* AgNCO (Cmcm): r2SCAN+D3(BJ) lattice constant b 10.94 Å, lattice constant c 5.830 Å, density 4.242 g/cm³, mean distance to the nearest neighbour 1.433 Å; vs measured: a = 3.88, b = 10.752, c = 5.804 Å (crystal structure redetermination, on the paper's own axes), density 4.107 g/cm³ (orthorhombic, single crystal, X-ray density, X-ray diffraction)